First-principles data

Q: What does optB88-vdW give for SbSeI (Pnma)?
A: The mean atomic volume is 32.8 Å³ per atom.
In the lab, it shows a volume of 31.15 Å³/atom (diffraction).

Task: estimate the BEEF-vdW result for pseudo-hollandite TlCr5Se8.
Answer: local spin moment on Cr 2.95 Bohr magnetons